Calculated properties

Mn3FeAu8Zn4 (Pm-3m); MACE-MPA-0 (machine-learned potential); energy of formation -0.1 eV per atom
ZrMoGe (001) surface (Pnma), 4.1 Å film; DFT-PBEsol; density of states within about 0.2 eV of the Fermi level 1.004 states/eV per atom
ScMn3S4 (Pm-3m); PET-OMat-S (machine-learned potential) (remark: not the ground state); bulk modulus 72 GPa
Ti3Ir2NiAl3 (P-62m), Si substituting for Al, 1 in 9; DFT-r2SCAN; density of states within about 0.4 eV of the Fermi level 0.350 states/eV per atom
Hf₃Se (Cmcm); DFT-PBEsol; bulk modulus 132 GPa
Li₄GeO₄ (Cmcm); rigid-ion Morse (force field); volume 10 Å³ per atom [lab value: volume = 9.60 Å³/atom (diffraction)]
RhCo₂Ni (P4mm); SevenNet-l3i5 (machine-learned potential); shear modulus (Hill average) 80.17 GPa; Young's modulus (Hill average) 214.5 GPa; elastic constant C11 376.2 GPa; elastic constant C12 102.8 GPa; elastic constant C13 197.1 GPa; elastic constant C33 243.1 GPa
Ag₇Zn₂Ga₂ (010) surface (Imm2), 11.7 Å film; vdW-DF2 (remark: doubtful: it includes the strain energy of another functional's geometry); surface energy 0.3 J/m²
CoPtCu₂ (I4̄m2); SCAN+rVV10 (remark: doubtful: the run may have ended in a false, metastable or unconverged electronic or spin state); net moment 0.6 μB per atom
CaPtIn₅ (P4/mmm), Cd_In (11-fold site), 1 in 20; mBEEF (remark: doubtful: it includes the strain energy of another functional's geometry); substitution energy 0.1 eV
K₂NaCdF₆ (I4/m), neutral Va_F (2-fold site), 30-atom cell; DFT-PBEsol (remark: doubtful: the average over energy may be far from the value at the Fermi level itself, and can even change the other way); density of states within about 0.4 eV of the Fermi level 0.502 states/eV per atom
2H-NbSe₂, Mg_Nb, 1 in 8; r²SCAN+D3(BJ); substitution energy 1.7 eV
HfNb₂P (Cmcm), Ti_Hf, 1 in 6; DFT-PBEsol; substitution energy 0.4 eV
Pb₂SnMgTe₄ (P1̄); DFT-HSE06; lattice constant a 4.473 Å; lattice constant b 7.748 Å; lattice constant c 7.784 Å; density 6.965 g/cm³; mean distance to the nearest neighbour 3.085 Å; mean distance from Te to its 6 nearest neighbours 3.172 Å
MgTaN₂ (I4₁/amd); r²SCAN+SOC; energy of formation -1.3 eV per atom
ilmenite-type ZnTiO3 (R-3), Ir substituting for Ti, 1 in 8; PET-OMat-S (machine-learned potential); substitution energy 7.8 eV
W3Mo2Ni (Amm2), (010) surface, 4.8 Å film; HISS; work function 4.2 eV
LiMgCl2Br (P21/m), (010) surface, 5.6 Å film; DFT-PBEsol; surface energy 0.3 J/m²
Ni₃PtO₈ (P3̄m1); vdW-DF-C09; volume 10 Å³ per atom
CoNi₄Ag₃ (Cmmm); DFT-HSE06 (remark: doubtful: it includes the strain energy of another functional's geometry); energy of formation 0.2 eV per atom
Cu₃Ge (100) surface (I4/mmm), 7.3 Å film; r²SCAN+SOC; work function 4.6 eV [lab value: Cu3Ge (Pmmn): work function = 4.47 eV (epitaxial film on sapphire, average value, Kelvin probe force microscopy)]
CdSe (100) surface (Pmmn), 4.3 Å film; DFT-HSE06; calculated smallest direct gap 2.803 eV [lab value: bulk CdSe (α, P63mc): band gap = 1.74 eV (298 K)]
CuI2O6 (P21); DFT-r2SCAN; largest spin moment on one atom 0.703 μB
ZrSnS₄ (Pmc2₁), 2D form, 2 layers; HISS; calculated smallest direct gap 2.254 eV